Calculated properties

Q: What does r2SCAN+rVV10 give for Cs2HgFeCl6 (Fm-3m)?
A: The maximum local magnetic moment is 3.77 μB, the μ_0M is 0.17 T, the abs((N_↑ − N_↓)/(N_↑ + N_↓)) at E_F is 42 % and the energy gain of the FM state over the most stable alternative spin configuration is 93 meV per magnetic atom.

Task: estimate the HSE06 hybrid DFT result for CsCdI3 (P-1).
Answer: V/N 57.8 Å³/atom

Task: estimate the r2SCAN meta-GGA result for RaMnCrO4 (Cc, #9).
Answer: density ρ 5.58 g/cm^3, decomposition energy (negative if stable) 114 meV atom⁻¹ and cohesive energy 5.16 eV/atom

Experimentally, SrHBr (P4/nmm) has a volume of 21.99 Å³/atom (diffraction).
Q: What does the RPA on the volume (on PBEsol's orbitals) give for SrHBr (P4/nmm, #129)?
A: The V_0 (RPA) is 21.23 Å³/atom.

Task: estimate the r2SCAN+rVV10 result for KAg2PSe4 (I-42m, #121).
Answer: net magnetic moment μ 0.00 Bohr magnetons per atom

Experiment gives RbFeO2 (Pbca) a volume of 16.86 Å³/atom (298 K, diffraction).
Task: estimate the r2SCAN meta-GGA result for RbFeO2 (Ama2, #40).
Answer: V/N 19.0 Å³/atom

Task: estimate the r2SCAN+rVV10 result for Rb4CuAlTe4 (I222, #23).
Answer: E_f -0.98 eV/atom

Q: What does HSEsol give for RbAu (P63/mmc)?
A: The computed bandgap is 0.00 eV.

Q: What does r2SCAN meta-GGA give for Li5Mn3P4 (P-42m, #111) (remark: the magnetic order is undecided)?
A: The net magnetic moment μ is 0.33 Bohr magnetons per atom.

Q: What does r2SCAN meta-GGA give for Sr2ScRuO6 (P21/c, #14)?
A: The decomposition energy per O2 released is 4.83 eV per molecule and the first-stage gravimetric O2 release capacity is 9.6 %.

Q: What does r2SCAN meta-GGA give for LiBa2AgAs2 (P-6m2)?
A: The r2SCAN high-frequency relative permittivity is 9.91.

Q: What does r2SCAN+U give for Li2NiTiO4 (P2/m, #10)?
A: The V/N is 9.0 Å³/atom.

Q: What does r2SCAN0 give for Na2BeCl4 (Pnma, #62)?
A: The net magnetic moment μ is 0.00 Bohr magnetons per atom.

Q: What does r2SCAN+rVV10 give for LiCoCl4 (P2/c)?
A: The V/N is 18.6 Å³/atom.

Q: What does r2SCAN+rVV10 give for Na4HgSb2 (R-3m)?
A: The density ρ is 3.85 g/cm^3, the decomposition energy (negative if stable) is 24 meV atom⁻¹ and the cohesive energy is 2.00 eV/atom.

Q: What does DFT (PBE) give for TiSe2 (P-3m1, #164)?
A: The net magnetic moment μ is 0.00 Bohr magnetons per atom.

Task: estimate the DFT (PBEsol) result for ZrV4As2 (P42/mnm, #136).
Answer: V/N 15.0 Å³/atom

Task: estimate the r2SCAN+rVV10 result for Tl2BaHgI6 (P21/m).
Answer: V/N 39.9 Å³/atom

Task: estimate the DFT (PBE) result for CaBeF4 (P6422, #181).
Answer: E_f -3.59 eV/atom

Q: What does r2SCAN+U give for NbV2O6 (Pc, #7)?
A: The maximum local magnetic moment is 1.41 μB, the μ_0M is 0.36 T and the energy gain of the FM state over the most stable alternative spin configuration is 5 meV per magnetic atom.

Task: estimate the r2SCAN meta-GGA result for Fe3O4(OH) (Cm, #8).
Answer: net magnetic moment μ 0.00 Bohr magnetons per atom

Task: estimate the DFT (PBE) result for Cu3BS3 (Cmc21, #36).
Answer: net magnetic moment μ 0.00 Bohr magnetons per atom

Task: estimate the r2SCAN+rVV10 result for TlGa4AsP4 (P1, #1).
Answer: density ρ 5.21 g/cm^3, decomposition energy (negative if stable) 60 meV atom⁻¹ and cohesive energy 3.53 eV/atom

Task: estimate the r2SCAN meta-GGA result for Cu2Al3AsSe4 (I-4m2, #119).
Answer: net magnetic moment μ 0.00 Bohr magnetons per atom

Task: estimate the r2SCAN+rVV10 result for Mn2SiTe4 (P-4m2).
Answer: V/N 29.6 Å³/atom

Task: estimate the r2SCAN meta-GGA result for LaScSe3 (Pnma, #62).
Answer: E_f -2.18 eV/atom

Task: estimate the r2SCAN meta-GGA result for half-Heusler CePtBi.
Answer: computed minimum direct band gap 0.34 eV

Task: estimate the r2SCAN+rVV10 result for NaAu2P3 (C2/c, #15).
Answer: incompressibility 64 GPa

Q: What does r2SCAN+rVV10 give for CsCrICl2 (Cmcm)?
A: The maximum local magnetic moment is 3.37 μB, the μ_0M is 0.00 T and the energy gain of the FM state over the most stable alternative spin configuration is -60 meV per magnetic atom.

Task: estimate the HSE06 hybrid DFT result for Hf11Ge5O32 (P-4, #81).
Answer: E_f -3.01 eV/atom

Task: estimate the r2SCAN meta-GGA result for BeB2Se4 (I-42m, #121).
Answer: computed bandgap 1.62 eV

Task: estimate the r2SCAN meta-GGA result for RbFe2Ni3As2 (R-3m, #166).
Answer: density ρ 6.35 g/cm^3, cohesive energy 3.97 eV/atom and total density of states (TDOS) at E_F 0.56 per eV per atom